DFT results

Within an optimally tuned hybrid with spin-orbit coupling, Tl2BrCl (Pmn21) is found to have a theoretical electronic band gap of 3.5 eV.
Co3Ni (Pnma, No. 62) was studied in r2SCAN meta-GGA, where its theoretical electronic band gap equals 0.0 eV.
Na4Be3Si3As2 (Pmm2) was studied in r2SCAN+rVV10, where its theoretical electronic band gap equals 0.0 eV.
Br6RbTeTl (F-43m, No. 216) (start: HSE06) was studied in GW (G0W0 from HSE06), where its theoretical electronic band gap equals 3.2 eV.
BaCl6Zr (R-3, No. 148) was studied in GGA-PBE, where its theoretical electronic band gap equals 3.6 eV.
Within r2SCAN+U, Cr5Mn2O12 (Cc, No. 9) is found to have a theoretical electronic band gap of 0.2 eV.
LiZnGa3P4 (P-43m) was studied in r2SCANh, where its theoretical electronic band gap equals 2.2 eV.
Cs2PdAs2 (Cmcm) was studied in HSEsol, where its theoretical electronic band gap equals 1.4 eV.
Within HSE06 hybrid DFT, Li2SrSb2 (P4/nmm) is found to have a theoretical electronic band gap of 0.0 eV.
Ti2Ni2Be15 (R-3m) was studied in r2SCAN meta-GGA, where its theoretical electronic band gap equals 0.0 eV.
scheelite-type CsTcO4 (I41/a) was studied in r2SCANh, where its theoretical electronic band gap equals 4.9 eV.
InLaMg (P6_3/mmc, No. 194) (NSP calculation) was studied in r2SCAN meta-GGA, where its theoretical electronic band gap equals 0.0 eV.
Within HSE06 hybrid DFT, CoKO2 (P4/nmm, No. 129) is found to have a theoretical electronic band gap of 3.2 eV.
Within HSE06 hybrid DFT, chlorine dioxide (P-1, No. 2) is found to have a theoretical electronic band gap of 0.8 eV.
Within HSE06 hybrid DFT, Pb2GaSbO6 (R3) is found to have a theoretical electronic band gap of 2.4 eV.
Within GGA-PBE, Ge6Hf4Os7 (Im-3m, No. 229) is found to have a theoretical electronic band gap of 0.0 eV.
Within HSE06 hybrid DFT, O2RbSc (R-3m, No. 166) is found to have a theoretical electronic band gap of 4.9 eV.
Within HSE06 hybrid DFT, BaH3Na (Imma, No. 74) is found to have a theoretical electronic band gap of 3.4 eV.
CdF5KRb2 (P4/mmm, No. 123) was studied in PBE0, where its theoretical electronic band gap equals 6.6 eV.
O6Si2Ti (C2/c, No. 15) was studied in r2SCANh, where its theoretical electronic band gap equals 5.7 eV.
Within HSE06 hybrid DFT, HfLiPtTl (F-43m, No. 216) is found to have a theoretical electronic band gap of 1.3 eV.
Within r2SCAN+rVV10, Br3INb (P-1, No. 2) is found to have a theoretical electronic band gap of 0.8 eV.
aluminium fluoride (P6_322, No. 182) was studied in HSE06 hybrid DFT, where its theoretical electronic band gap equals 10.4 eV. Measurements on AlF3 (R-3c) find a band gap of 11.0 eV (approximate value).
Within r2SCAN meta-GGA, Al2NiPt (P4/mmm, No. 123) is found to have a theoretical electronic band gap of 0.0 eV.
chalcopyrite silver aluminium sulfide was studied in r2SCANh, where its theoretical electronic band gap equals 3.2 eV. Measurements on it find a band gap of 3.13 eV (single crystal, room-temperature gap).
Within r2SCAN+rVV10, CdSe2Sr (Pnma, No. 62) (NSP calculation) is found to have a theoretical electronic band gap of 1.7 eV.
Within r2SCAN+U, F2MnNa3O3Rh (P3m1, No. 156) is found to have a theoretical electronic band gap of 1.7 eV.
LaO2Tl (R-3m, No. 166) was studied in DD-r2SCANH with spin-orbit coupling, where its theoretical electronic band gap equals 3.1 eV.
Within HSE06 hybrid DFT, KYW2O8 (P4/nnc) is found to have a theoretical electronic band gap of 5.9 eV. Experimentally, KYW2O8 (C2/c) has a band gap of 4.3 eV (single crystal).
KYGeS4 (P21) was studied in HSE06 hybrid DFT, where its theoretical electronic band gap equals 3.5 eV. In experiments on it, the band gap is 3.15 eV.
CrRuSb4 (P2/m, No. 10) was studied in r2SCAN+rVV10, where its theoretical electronic band gap equals 0.0 eV.
Br7Mn2Rb3 (I4/mmm, No. 139) was studied in r2SCAN meta-GGA, where its theoretical electronic band gap equals 3.5 eV.